DFT (r2SCAN) gives Pd$_2$GeSi in Pmma an electronic density of states near the Fermi level (within about 0.2 eV) of 0.234 states/eV per atom.

MACE-MPA-0 (machine-learned potential) predicts that SnSrHf$_2$O$_6$ in Pmm2 has a volume of 14.5 Å^3/atom.

PET-OMat-S (machine-learned potential) predicts that InGaAlSb3 in P3m1 (remark: without LO-TO splitting) has a highest phonon wavenumber at q = 0 (without LO–TO splitting) of 302 1/cm.

PBE+U predicts that Bi$_2$ScAlO$_6$ in R3 has an electron band mass of 0.55 m0.

MACE-MPA-0 (machine-learned potential) gives Na2Mn2PAs in P4mm (remark: doubtful: it relaxed to a cell whose proportions differ from the given one's by over 8%) a formation energy from the elements of -0.40 eV per atom.

DFT-PBE predicts that A15 Nb$_3$Ga in Pm-3n (uniaxially strained by -1.5% along [001]) has a mass density of 8.387 g/cm3, a mean NN distance of 2.635 Å, a minimum distance from Ga to its nearest neighbors of 2.871 Å, a d$_{max}$ from Ga to its first coordination shell of 2.899 Å and a mean transverse normal strain of 0.509 %.

DFT-PBEsol predicts that ScCu2InO4 in C2/m (+3% uniaxial strain along [001]) (remark: without LO-TO splitting) has a highest phonon wavenumber at q = 0 (without LO–TO splitting) of 673 1/cm.

DFT (r2SCAN) predicts that a 2D form of Pb$_2$SSe (remark: without LO-TO splitting) has a highest phonon wavenumber at q = 0 (without LO–TO splitting) of 252 1/cm.

DFT-PBE predicts that Cu$_3$Bi$_3$Sn$_2$ in P4mm (lattice parameters set to Cu$_3$In$_3$Sn$_2$ values) (remark: doubtful) has an electronic density of states near the Fermi level (within about 0.2 eV) of 0.485 states/eV per atom.

DFT-PBEsol predicts that Cs$_4$ZnCl$_6$ in Im-3m has an elastic modulus C$_{44}$ of 9.40 GPa.

revPBE gives MnCoF$_4$ in Cmm2 (remark: doubtful: it includes the strain energy of another functional's geometry) a formation energy from the elements of -1.94 eV per atom.

PET-OMAD-S (machine-learned potential) gives HfZrCN in R3m ((0001) in-plane biaxial strain of +2%, no out-of-plane cell relaxation) a strain energy of 16.16 meV per atom and an average in-plane stress (tensile positive) of 10.34 GPa.

DFT-PBEsol gives Ge$_7$C in P-43m ((001) in-plane biaxial strain of +3%, no out-of-plane cell relaxation) a mean NN distance of 2.273 Å, a minimum distance from C to its nearest neighbors of 2.147 Å and a d$_{max}$ from C to its first coordination shell of 2.147 Å.

SCAN predicts that SiC in P-6m2 (remark: doubtful: it includes the strain energy of another functional's geometry) has a formation energy from the elements of 1.10 eV per atom. In experiments on SiC (3C, F-43m), the formation enthalpy is -66.9 kJ/mol (300 K).

SevenNet-l3i5 (machine-learned potential) predicts that LiAu$_3$O$_2$ in R-3m has a compression modulus of 63 GPa.

revPBE+D3 predicts that Sr$_2$CaO$_3$ in P-3m1 has a lowest optical-branch frequency at the BZ center (negative for an imaginary mode) of 100.8 1/cm.

DFT-PBE gives layered CoLiO2 (under biaxial strain of +2% in the (0001) plane) a lowest optical-branch frequency at the BZ center (negative for an imaginary mode) of 203.3 1/cm.

AM05+U predicts that MgZn$_5$O$_6$ in R3 (at a pressure of 2 GPa) has a calculated min. direct gap of 1.726 eV.

DFT (r2SCAN) predicts that LiAgB2 in P-6m2 (at 6 GPa) has an electronic density of states near the Fermi level (within about 0.2 eV) of 0.135 states/eV per atom.

SevenNet-l3i5 (machine-learned potential) gives Pd$_3$HgCd$_3$Sn in Pm (+1% (100) biaxial strain) a strain energy of 1.189 meV per atom and an average in-plane stress (tensile positive) of 0.979 GPa.

r2SCAN+rVV10 gives LaS in Fm-3m (lattice parameters set to YS values) an electronic density of states near the Fermi level (within about 0.2 eV) of 0.434 states/eV per atom and a Fermi velocity averaged over the Fermi surface of 8.703 10⁵ m/s.

DFT-PBE predicts that RhF$_3$ in R-3c has a volume of 12.4 Å^3/atom. Experiment gives it a volume of 11.64 Å³/atom (diffraction).

B3LYP gives NiHfF$_6$ in Fm-3m a calculated energy gap of 6.10 eV.

DFT (r2SCAN) predicts that ZnCdGaAl3O8 in R3m (-0.75% biaxial strain in the (0001) plane) has a lowest optical-branch frequency at the BZ center (negative for an imaginary mode) of 153.2 1/cm.

DFT-PBE gives a 2D form of TlI an electron affinity χ of 2.46 eV.

DFT-PBEsol gives LiAgCl$_2$ in P4/mmm a hole effective mass (harmonic mean over directions) of 0.578 m0, a Voigt–Reuss–Hill shear modulus of 13.26 GPa, a Young's modulus E in the Hill approximation of 36.40 GPa, an elastic modulus C$_{11}$ of 64.54 GPa and an elastic modulus C$_{12}$ of 42.85 GPa.

DFT (LDA) predicts that Cs2RbInF6 in No. 225 has a calculated min. direct gap of 5.723 eV.

DFT-PBEsol predicts that NbCo2 in Fd-3m (+1% biaxial strain in the (111) plane) has a unit cell dimension a of 6.665 Å, a mass density of 9.457 g/cm3, a mean NN distance of 2.475 Å, a minimum distance from Co to its nearest neighbors of 2.343 Å, a d$_{max}$ from Co to its first coordination shell of 2.370 Å and a (111) out-of-plane strain of -0.684 %. Measurements on unstrained NbCo2 (MgCu2 type, Fd-3m) find a = 6.777 Å.

r2SCAN+D3(BJ) predicts that SnSb$_2$O$_4$ in R-3m (at a pressure of 2 GPa) has a density of states at the Fermi level of 0.171 states/eV per atom.

SevenNet-0 (machine-learned potential) gives VCo2Ge in Fm-3m a lowest optical-branch frequency at the BZ center (negative for an imaginary mode) of -90.65 1/cm.

r2SCAN+rVV10 gives Pb$_3$SiS$_8$ in R-3m (+1.6% (0001) biaxial strain) an electronic density of states near the Fermi level (within about 0.4 eV) of 0.232 states/eV per atom.

DFT-PBEsol gives BaGa$_2$H$_2$ in P-3m1 (uniaxially strained by -1.5% along [0001]) a volume of 16.7 Å^3/atom. When unstrained BaGa2H2 (P-3m1) is measured, the volume is 17.40 Å³/atom (diffraction).